Ge4 Se5 Sn1 [I4/mmm, #139] by MACE-MPA-0 (machine-learned potential) → mean atomic volume 23.7 Å³/atom
Ge3N4 [P31c], +3% biaxial strain in the (11-20) plane by GGA-PBEsol (remark: doubtful) → strain energy Es 22.32 meV per atom
zinc-blende ZnTe by Stillinger-Weber (force field) (remark: without LO-TO splitting) → maximum zone-center phonon frequency (no LO-TO splitting) 280 cm-1; vs lab value: highest zone-centre phonon = 177 cm⁻¹ (zinc blende, single crystal, 300 K, off-resonance Raman)
Zn3PAs [P-6m2] by SevenNet-l3i5 (machine-learned potential) → bulk modulus B 68 GPa
Se1 Te3 Zr2 [P-6m2, #187], ordering with P3m1 symmetry, 15% of pairs unlike by LDA → calculated bandgap 0.00 eV
Ga1 N2 Sc1 [R-3m, #166] by LDA → calculated bandgap 0.72 eV
lead nickel tungstate [Fm-3m, #225] by r²SCAN → electron effective mass 2.19 m_0
Ba1 O6 Sr1 Zr2 [Pmm2, #25] by LAK → calculated lowest direct bandgap 4.256 eV
Lu8MnZn3 [P63mc] by GGA-PBE → mean atomic volume 23.6 Å³/atom
rock-salt CdS [Fm-3m] by GGA-PBEsol (remark: doubtful: it includes the strain energy of another functional's geometry) → relative energy vs. the wurtzite polymorph 81.44 meV per atom
Co1 Ni1 Si2 Ta1 [I-4m2, #119] by PET-OMat-S (machine-learned potential) → elastic stiffness constant C44 88.80 GPa
Al3 Ga3 In2 N8 [Pm, #6], (001) in-plane biaxial strain of -0.5% by PET-OMAD-S (machine-learned potential) → strain energy Es 0.656 meV per atom, mean in-plane normal stress in the tension-positive convention -1.777 GPa
Cd1 S4 Se1 Zn4 [R3m, #160], +1.5% (0001) biaxial strain, out-of-plane dimension fixed by Stillinger-Weber (force field) → strain energy Es 5.548 meV per atom, mean in-plane normal stress in the tension-positive convention 2.724 GPa
Co1 Pt1 Ru1 Si6 [I4mm, #107] by GGA-PBEsol (remark: doubtful: it includes the strain energy of another functional's geometry) → formation energy from the elements -0.47 eV/atom
Cd1 Hg1 Mg2 Te4 [Cm, #8], (001) in-plane biaxial strain of +0.75% by GGA-PBEsol → electron effective mass 0.10 m_0
Pb3Si3N8 [C2] by PET-OMat-S (machine-learned potential) → lowest zone-centre optic mode frequency (negative when imaginary) 61.79 cm-1